First-principles data

In$_{2}$PAs (#115) by RPBE -> volume per atom 28.7 Å³ per atom
NiPt (#187) by PBEsol -> volume per atom 13.1 Å³ per atom
AuSb4 (C2/c) by r2SCAN -> volume per atom 27.8 Å³ per atom
wurtzite AlAs (#186), -3.6% uniaxial strain along [11-20] by r2SCAN+D4 -> volume per atom 22.2 Å³ per atom; vs measured: unstrained AlAs (F-43m): volume = 22.67 Å³/atom (diffraction)